{"compound": "AgCu5", "space_group": "#123", "system": "external pressure of 5 GPa", "method": "HISS", "calculated energy band gap [eV]": 0.00}
{"compound": "La2IrAg", "space_group": "R3m", "method": "r²SCAN", "calculated energy band gap [eV]": 0.00}
{"compound": "Li2CdSnS4", "space_group": "#121", "system": "+3% (001) biaxial strain, out-of-plane dimension fixed", "method": "HSE", "calculated energy band gap [eV]": 2.77, "observed": "unstrained Li2CdSnS4 (Pmn21): band gap = 3.26 eV (powder, diffuse reflectance)"}
{"compound": "GeCl4", "space_group": "#15", "system": "external pressure of 3 GPa", "method": "HLE16", "calculated energy band gap [eV]": 4.47}
{"compound": "NaBeAs", "space_group": "#129", "method": "r²SCAN-L", "calculated energy band gap [eV]": 1.72}
{"compound": "Au4AgIn", "space_group": "C2/m", "system": "+0.8% uniaxial strain along [001]", "method": "optB86b-vdW", "calculated energy band gap [eV]": 0.00}
{"compound": "Rb2NaLiS2", "space_group": "#115", "method": "evGW@r²SCAN", "calculated energy band gap [eV]": 5.23}
{"compound": "Mo3SnS7Te", "space_group": "#156", "system": "uniaxial [1-100] strain of -0.5%", "method": "HSE06+D3(BJ)", "calculated energy band gap [eV]": 0.00}
{"compound": "Ir2PtNi", "space_group": "#119", "system": "+1.5% biaxial strain parallel to (001)", "method": "TPSS", "calculated energy band gap [eV]": 0.00}
{"compound": "AlNbO4", "space_group": "#30", "system": "uniaxial [100] strain of +1.6%", "method": "HSE", "calculated energy band gap [eV]": 4.71}
{"compound": "W2Co", "space_group": "#69", "method": "r²SCAN", "calculated energy band gap [eV]": 0.00}
{"compound": "AlGa3S2Te4", "space_group": "P1", "method": "HSE", "calculated energy band gap [eV]": 2.47}
{"compound": "MgAgGaS3", "space_group": "#8", "method": "GGA-PBEsol", "calculated energy band gap [eV]": 0.83}
{"compound": "MgSnGe2O4", "space_group": "#107", "method": "mBJ", "calculated energy band gap [eV]": 2.03}
{"compound": "Ba2SnS4", "space_group": "Ama2", "method": "r²SCAN+SOC", "calculated energy band gap [eV]": 2.97}
{"compound": "CsVOBrCl3", "space_group": "P1", "system": "+1% biaxial strain in the (100) plane", "method": "N12-SX", "calculated energy band gap [eV]": 2.22}
{"compound": "AuAg2Sn2Sb", "space_group": "#166", "method": "rMS-RPBEl", "calculated energy band gap [eV]": 0.00}
{"compound": "B19 MoIr", "space_group": "Pmma", "method": "r²SCAN+SOC", "calculated energy band gap [eV]": 0.00, "observed": "band gap = 0 eV (a metal, no gap)"}
{"compound": "RhCu2Ga", "space_group": "#123", "method": "OFR2", "calculated energy band gap [eV]": 0.00}
{"compound": "Mg2RuGa3", "space_group": "#166", "method": "GGA-PBEsol", "calculated energy band gap [eV]": 0.00}
{"compound": "C54 TiGe2", "space_group": "#70", "system": "-2% biaxial strain parallel to (100)", "method": "HSE", "calculated energy band gap [eV]": 0.00, "observed": "unstrained TiGe2 (Fddd): band gap = 0 eV (metallic, no gap)"}
{"compound": "AuS", "space_group": "C2/m", "system": "-0.75% biaxial strain in the (100) plane", "method": "r²SCAN+D3(BJ)", "calculated energy band gap [eV]": 0.66}
{"compound": "TiPtSi", "space_group": "Pnma", "method": "HSE", "calculated energy band gap [eV]": 0.00}
{"compound": "CaYSe2", "space_group": "P4/mmm", "method": "GGA-PBEsol", "calculated energy band gap [eV]": 0.00}